DFT results

| compound | symmetry | system | method | remark | result | measured |
|---|---|---|---|---|---|---|
| Mo5W2 | I4/mmm | - | HSE06 hybrid DFT | - | near-Fermi-level density of states (DOS, window half-width ≈ 0.2 eV) 0.410 states/eV per atom | - |
| Hf3In2Ta3 | I4mm | - | SOGGA | - | V/N 19.6 Å³/atom | - |
| ordered In0.4Ga0.2Al0.4As | I-4m2 | keeping the In2GaAl2Sb5 lattice | DFT (PBEsol) | - | single-crystal elastic constant C44 27.20 GPa; ν_VRH 0.023; longitudinal sound speed in the polycrystalline material 3.615 km s⁻¹; polycrystalline shear wave velocity 2.526 km s⁻¹; Debye temperature derived from elastic moduli 259.4 K | - |
| ordered Hf3Al0.5Ga0.5 | P-6m2 | - | DFT (PBEsol) | - | heat of formation -0.25 eV/atom | - |
| NiAs-type SeTi | - | at a pressure of 3 GPa | rSCAN | - | V/N 16.7 Å³/atom | SeTi (P63/mmc) at ambient pressure: volume 17.06 Å³/atom (diffraction) |
| C6H6BrN | P21/m | at 3 GPa | r²SCAN+D3(BJ) | - | unit-cell edge length a 5.861 Å; b 5.942 Å; lattice constant c 7.500 Å; ρ_calc 2.188 g/cm3; average nearest-neighbor distance 1.197 Å; minimum first-shell coordination distance d_min of N 1.306 Å | C6H6BrN (P21/m): a = 6.189, b = 6.614, c = 7.835 Å (single crystal, 120 K, single-crystal X-ray diffraction, on the paper's own axes) |
| As2Au5Sn | Immm | - | r2SCAN meta-GGA | - | V/N 20.0 Å³/atom | - |
| ordered Mg0.5Cd0.25Hg0.25Se | I-42m | - | DFT (PBEsol) | - | V/N 27.3 Å³/atom | - |
| MgMn5Se6 | P-62m | - | PET-OMat-S (machine-learned potential) | - | heat of formation -0.50 eV/atom | - |
| Au2PdZn5 | I4/mmm | at a pressure of 12 GPa | r2SCAN meta-GGA | - | unit-cell edge length a 4.127 Å; lattice constant c 12.95 Å; ρ_calc 12.46 g/cm3; average nearest-neighbor distance 2.593 Å; minimum first-shell coordination distance d_min of Zn 2.576 Å; longest Zn–neighbour distance in the first coordination sphere 2.918 Å | - |
| SBr3 | Cm | - | r²SCAN+D3(BJ) | doubtful | hole conductivity effective mass (directional harmonic mean) 3.174 m0 | - |
| AlB2Fe2 | Cmmm | 120° magnetic spiral | DFT (PBEsol) | - | computed energy gap 0.00 eV | AlB2Fe2 (Cmmm): band gap 0 eV (metallic, no gap) |
| MoOs3 | Pmmn | - | r²SCAN+SOC | - | near-Fermi-level density of states (DOS, window half-width ≈ 0.2 eV) 0.760 states/eV per atom | - |
| Hf2Si4TaTi | Pmmm | - | r2SCAN meta-GGA | - | V/N 16.2 Å³/atom | - |
| ordered Mg1.75Cd0.25Si | P-43m | - | B3PW91 | - | computed smallest direct gap 0.404 eV | - |
| Al4La2Li3Mg | P-4m2 | keeping the MgLa2Zn3Al4 lattice | HSE06 hybrid DFT | - | near-Fermi-level density of states (DOS, window half-width ≈ 0.2 eV) 0.651 states/eV per atom | - |
| Zr5C4O | R-3m | - | r²SCAN+D3(BJ)-ATM | - | V/N 12.9 Å³/atom | - |
| GaPtTi4 | I422 | +2.4% biaxial strain parallel to (110) | DFT (PBEsol) | - | near-Fermi-level density of states (DOS, window half-width ≈ 0.2 eV) 1.256 states/eV per atom; E(ε) − E(0) 5.496 meV atom⁻¹; average in-plane stress (tensile positive) 2.278 GPa | - |
| Ta2W2Co | I4/mmm | - | r²SCAN+rVV10 | not the ground state; doubtful: it includes the strain energy of another functional's geometry | heat of formation -0.10 eV/atom | - |
| ordered Sn0.5Si1.5GeC | Cm | at a pressure of 6 GPa | r2SCAN meta-GGA | - | longest Ge–neighbour distance in the first coordination sphere 2.676 Å; change in cell volume -5.168 % | - |
| BaCa3Rh6Cu2 | R3m | -2.4% uniaxial strain along [0001] | SOGGA11 | - | near-Fermi-level density of states (DOS, window half-width ≈ 0.4 eV) 0.940 states/eV per atom | - |
| Cl | C2/m | - | TASK | - | computed smallest direct gap 3.225 eV | - |
| C6H2B2Cl2O4 | P-1 | at a pressure of 2 GPa | r²SCAN+D3(BJ) | doubtful | hole conductivity effective mass (directional harmonic mean) 1.464 m0 | - |
| CrZrN2 | C2/m | spins up-up-down | HSE06 hybrid DFT | - | net spin moment 0.20 μ_B/atom | - |
| Mn2FeNi2CoAl2 | P-4m2 | - | DFT (PBEsol) | - | polycrystalline shear wave velocity 3.680 km s⁻¹; Debye temperature derived from elastic moduli 542.6 K | - |
| VTi2Si3C6 | P3m1 | +2% uniaxial strain along [11-20], other dimensions held | DFT-LDA | - | near-Fermi-level density of states (DOS, window half-width ≈ 0.4 eV) 0.325 states/eV per atom | - |
| Nb2O6Ti | C2/c | - | MACE-MPA-0 (machine-learned potential) | without LO-TO splitting | ω_max(Γ) 567 1/cm | - |
| CrHfN | P4/nmm | uniaxially strained by -1% along [001] | PBEsol+DMFT | - | max. long-lived d moment (PM state) 0.361 μB; largest instantaneous d-shell magnetic moment 2.014 μB; QP mass enhancement 1.393 | - |
| N2OSe3 | Cc | - | HSE06+D3(BJ) | - | computed smallest direct gap 2.396 eV | - |
| HfPtSe6Sn | R3 | at a pressure of 3 GPa | HSE06+D3 | - | change in cell volume -9.525 % | - |
| N2TiV | C2/m | - | GFN1-xTB (tight binding) | - | V/N 8.3 Å³/atom | - |
| Ni4Pt | Immm | - | BEEF-vdW | - | computed energy gap 0.00 eV | - |